According to rev-vdW-DF2, HgSO4 in Pmn21, no. 31 has a V/N of 13 A^3/atom. Experimentally, it has a volume of 12.65 Å³/atom (diffraction). According to r²SCAN0, orthorhombic FeTe2 has a V/N of 24 A^3/atom. When it is measured, the volume is 21.44 Å³/atom (diffraction). At the B3LYP level, BiTeCl in P63mc, no. 186 shows a V/N of 42 A^3/atom. According to HSE06, TlInP2Se6 in P-1 (remark: it relaxed far from the starting structure) has a V/N of 30 A^3/atom. Measurements on it find a volume of 26.06 Å³/atom (175 K, diffraction).